Computed values

| compound | space group | system | experiment | theory | result |
|---|---|---|---|---|---|
| Ba2PtHfO6 | Fm-3m | - | - | DFT-HSE06 | V/N 13.6 Å³ per atom |
| Ba2MnCd3As4 | P21/m | - | - | r2SCAN+rVV10 | formation enthalpy -0.83 eV atom⁻¹ |
| SnC2O4 | C2/c | - | - | r2SCAN+rVV10 | wavenumber of the softest optical phonon 65 cm^-1; highest Γ-point phonon frequency including LO–TO splitting 1720 cm^-1; combined spectral width of the hyperbolic regions 407 cm^-1; lowest polar phonon frequency 88 cm^-1 |
| CaPbLa2I4 | Imm2 | - | - | DFT-r2SCAN | calculated electronic band gap 0.00 eV |
| antiperovskite Ni3InN | - | - | - | DFT-r2SCAN | bulk resistivity at room temperature 25.4 μΩ-cm |
| Li2TaH5 | R-3m | - | - | DFT-r2SCAN | formation enthalpy -0.29 eV atom⁻¹ |
| red copper oxide | Pn-3m | temperature: 300 | thermal conductivity 5.6 W/(m K) (single crystal, 300 K) | Boltzmann equation in PET-MAD, on a structure that the potential relaxed and DFT didn't | average lattice thermal conductivity at room temperature from the Boltzmann transport equation with a machine-learned potential 4.26 W/m-K; highest principal lattice thermal conductivity at room temperature from the Peierls–Boltzmann equation with a machine-learned force field 4.26 W/m-K; smallest principal value of the MLIP-based BTE lattice thermal conductivity tensor at room temperature 4.26 W/m-K; ratio of κL along the most conductive direction to that along the least conductive at room temperature (Boltzmann transport, ML interatomic potential) 1.00; average isotopically pure lattice thermal conductivity at room temperature (BTE, machine-learning potential) 4.32 W/m-K; mean ratio of phonon linewidth to phonon frequency at room temperature from the Boltzmann equation with MLIP force constants 4.2 % |
| LaTeCl | P4/nmm | - | - | r2SCAN+D4 | V/N 28.5 Å³ per atom |
| BaMg2Sn2 | P4/nmm | - | - | r2SCAN, from the optical spectrum | Drude plasma energy ħω_p 4.18 eV |
| Tl3MoO4(HSeO3)·2H2O | P1 | - | - | r2SCAN+rVV10 | mass density 5.37 g/cm³; decomposition energy ΔEd (compound minus competing phases) 37 meV/atom; E_coh 4.01 eV atom⁻¹ |
| Ba2ZnF6 | I4/mmm | - | - | DFT-HSE06 | calculated direct band gap 8.16 eV |
| K2TlAgF6 | R3 | - | - | DFT-r2SCAN | magnetic moment 0.00 μB per atom |
| KSr3F6 | R-3m | - | - | r2SCAN, for the best-conducting or the mean polarisation | threshold energy for interband transitions to give ε″ = 1 (most conductive or averaged polarisation) 10.22 eV; lowest plasmon energy for the most conductive or the average polarisation 1.69 eV |
| Rb2Ni3S4 | Fmmm | - | - | an independent-particle absorption spectrum (r2SCAN+rVV10, shifted to HSE06's gap) | 589 nm birefringence 0.134; optical constant n at 589 nm 2.64; calculated absorption onset relative to the band gap 0.39 eV |
| α-zirconium chloronitride | - | - | ZrNCl (R-3m): volume 17.29 Å³/atom (diffraction) | vdW-DF-cx | V/N 20.1 Å³ per atom |
| Pd2CdZn | Cmmm | - | - | DFT-r2SCAN | V/N 15.5 Å³ per atom |
| Th2O2SeS | P4/nmm | temperature: 300 | - | Boltzmann equation in PET-MAD, on a structure that the potential relaxed and DFT didn't | average lattice thermal conductivity at room temperature from the Boltzmann transport equation with a machine-learned potential 6.36 W/m-K; highest principal lattice thermal conductivity at room temperature from the Peierls–Boltzmann equation with a machine-learned force field 8.40 W/m-K; smallest principal value of the MLIP-based BTE lattice thermal conductivity tensor at room temperature 2.30 W/m-K; ratio of κL along the most conductive direction to that along the least conductive at room temperature (Boltzmann transport, ML interatomic potential) 3.65; average isotopically pure lattice thermal conductivity at room temperature (BTE, machine-learning potential) 6.46 W/m-K; mean ratio of phonon linewidth to phonon frequency at room temperature from the Boltzmann equation with MLIP force constants 1.1 % |
| Cs2SnAs2 | Ibam | start: r²SCAN | - | G₀W₀@r2SCAN | smallest direct quasiparticle gap from G0W0 on top of r2SCAN 2.19 eV; ΔEg (direct minus fundamental, G0W0 from r²SCAN) 0.27 eV |
| ZrSnO4 | Cmmm | - | - | DFT-r2SCAN | mass density 6.06 g/cm³; decomposition energy ΔEd (compound minus competing phases) 41 meV/atom; E_coh 6.15 eV atom⁻¹ |
| Mn3SeS2 | I4/mmm | - | - | r2SCAN+rVV10 | m*_DOS,e 3.43 mₑ; electron effective mass in the lightest direction 1.45 mₑ; largest principal value of the conduction-band effective mass tensor 1.56 mₑ; vertical energy gap from the conduction band edge to the next band up 0.48 eV; hole DOS mass 0.50 mₑ; mh* along the lightest direction 0.28 mₑ |
| Th2SiAs | P4/mmm | - | - | DFT-r2SCAN | bulk resistivity at room temperature 21.2 μΩ-cm |
| LaAuAl | I4_1md | - | - | DFT-r2SCAN | mass density 8.02 g/cm³; E_coh 4.42 eV atom⁻¹; DOS(EF) 0.97 per eV per atom |
| NiCr2Se2S2 | C2/m | - | - | DFT-HSE06 | V/N 17.8 Å³ per atom |
| Ta2Se | P4/nmm | - | - | r2SCAN+rVV10 | current spin polarization (I_maj − I_min)/(I_maj + I_min) 0.0 %; √⟨v_F²⟩ 2.95 10⁵ m/s; lowest Drude plasma frequency in any crystal direction 2.18 eV; electron mean free path–resistivity product λρ_0 21.0 10⁻¹⁶ Ω m²; resistivity × electron MFP, best axis 18.2 10⁻¹⁶ Ω m²; ρλ figure of merit along the least favorable axis 30.4 10⁻¹⁶ Ω m² |
| rocksaline MgWN2 | - | - | - | DFT-r2SCAN | maximum eigenvalue of the hole effective-mass tensor 1.00 mₑ; energy separation between the highest and second-highest valence bands at the VBM k-point 1.32 eV; smallest splitting between the lowest and next conduction bands near the conduction band minimum 0.00 eV; smallest energy separation to the next band among states near the valence band maximum 0.77 eV |
| In4Sn | P-3m1 | - | - | r2SCAN+rVV10 | width of the energy window where the principal components of Re ε differ in sign 0.00 eV; C*ab 0.00; lightness L* 96; a* (redness/greenness) 0.00; b* component in CIE L*a*b* color space 0.00; smallest principal value of ħω_p 8.93 eV |
| Li2Ni2TiO5 | P-1 | - | - | r2SCAN+U | mass density 4.78 g/cm³; decomposition energy ΔEd (compound minus competing phases) 19 meV/atom |
| CaGa2Se2S2 | Cccm | - | - | DFT-r2SCAN | magnetic moment 0.00 μB per atom |
| K6HgSe4 | P6_3mc | - | - | r2SCAN+rVV10 | formation enthalpy -1.19 eV atom⁻¹ |
| ScTi2N3 | P-3m1 | - | - | DFT-PBEsol | 300 K nanowire resistivity for a square cross section 8 nm on a side 30.3 μΩ-cm |
| SrMgAl2 | Cmcm | - | - | DFT-r2SCAN | magnetic moment 0.00 μB per atom |
| Na3SrNiGe | P-3m1 | - | - | DFT-r2SCAN | magnetic moment 0.00 μB per atom |